Calculated properties

Within DFT-HSE06, Mg5ZnSe (P4/mmm) (remark: without LO-TO splitting) is found to have a highest zone-center phonon frequency of 266 cm-1.
orthorhombic Ba4SeS2Te (#47) (+1.5% strain applied along the [001] axis) was studied in DFT-PBEsol (remark: without LO-TO splitting), where its highest zone-center phonon frequency equals 190 cm-1.
trigonal HfPt2O6 (#162) was studied in DFT-PBEsol (remark: without LO-TO splitting), where its highest zone-center phonon frequency equals 749 cm-1.
BaHfAs2O8 (C2/m) was studied in MACE-MPA-0 (machine-learned potential) (remark: without LO-TO splitting), where its highest zone-center phonon frequency equals 904 cm-1.
Within Stillinger-Weber (force field), rhombohedral CdS (#160) (under biaxial strain of +0.75% in the (0001) plane) (remark: without LO-TO splitting) is found to have a highest zone-center phonon frequency of 379 cm-1. Measurements on CdS (F-43m) find a highest zone-centre phonon of 246 cm⁻¹ (film, 4.1 nm, 100 K, in situ resonant Raman).
Within PET-OMat-S (machine-learned potential), tetragonal Hf4CN3 (#139) (remark: without LO-TO splitting) is found to have a highest zone-center phonon frequency of 597 cm-1.
Within DFT-r2SCAN, monoclinic CsScSe2 (#15) (remark: without LO-TO splitting) is found to have a highest zone-center phonon frequency of 370 cm-1.
Within DFT-PBEsol, tetragonal GeSi3 (#115) (under biaxial strain of -1.5% in the (001) plane) (remark: without LO-TO splitting) is found to have a highest zone-center phonon frequency of 495 cm-1. In the lab, Si0.75Ge0.25 (diamond-type random alloy, Fd-3m) shows a highest zone-centre phonon of 502 cm⁻¹ (film, 300 K, Raman scattering).
hexagonal Ta2Al (#189) was studied in DFT-r2SCAN (remark: without LO-TO splitting), where its highest zone-center phonon frequency equals 337 cm-1.
Hf2GaSb3 (P-4m2) (at 6 GPa) was studied in DFT (LDA) (remark: without LO-TO splitting), where its highest zone-center phonon frequency equals 225 cm-1.
Within MACE-MPA-0 (machine-learned potential), L12 Pt3Ni (#221) (applied [110]–[001] shear of +2.25%) (remark: without LO-TO splitting) is found to have a highest zone-center phonon frequency of 196 cm-1.
monoclinic HSbS2 (#12) was studied in rVV10 (remark: without LO-TO splitting), where its highest zone-center phonon frequency equals 2495 cm-1.
base-centered orthorhombic (BCO) NiTi was studied in DFT-PBEsol (remark: without LO-TO splitting), where its highest zone-center phonon frequency equals 253 cm-1.
Within DFT-PBEsol, hexagonal NaYO2 (#194) (+1% strain applied along the [11-20] axis) (remark: without LO-TO splitting) is found to have a highest zone-center phonon frequency of 515 cm-1.
TiTa2N (P4/nmm) was studied in DFT-PBEsol (remark: without LO-TO splitting), where its highest zone-center phonon frequency equals 656 cm-1.
Within SevenNet-l3i5 (machine-learned potential), cubic Sr3InO (#221) (under biaxial strain of +2% in the (001) plane) (remark: without LO-TO splitting) is found to have a highest zone-center phonon frequency of 242 cm-1.
tetragonal Ti2IrSi2 (#127) was studied in DFT-PBEsol (remark: without LO-TO splitting), where its highest zone-center phonon frequency equals 485 cm-1.
Within DFT-HSE06, hexagonal TiAgZn (#187) (remark: without LO-TO splitting) is found to have a highest zone-center phonon frequency of 196 cm-1.
Within DFT-PBEsol, PtNi2Si3 (P4/mmm) (remark: without LO-TO splitting) is found to have a highest zone-center phonon frequency of 343 cm-1.
orthorhombic Ba2PbF6 (#71) (under biaxial strain of -0.8% in the (010) plane) was studied in DFT-PBEsol (remark: without LO-TO splitting), where its highest zone-center phonon frequency equals 310 cm-1.
tetragonal LuAgOSe (#129) was studied in MACE-MPA-0 (machine-learned potential) (remark: without LO-TO splitting), where its highest zone-center phonon frequency equals 447 cm-1.
orthorhombic BaO3 (#41) (7.5 GPa) was studied in PBE0+SOC (remark: without LO-TO splitting), where its highest zone-center phonon frequency equals 998 cm-1.
Sr2RuAlO6 (Fm-3m) was studied in DFT-HSE06 (remark: not the ground state; without LO-TO splitting), where its highest zone-center phonon frequency equals 841 cm-1.
rhombohedral Pb4HgSe3Te2 (#160) was studied in optB88-vdW (remark: without LO-TO splitting), where its highest zone-center phonon frequency equals 133 cm-1.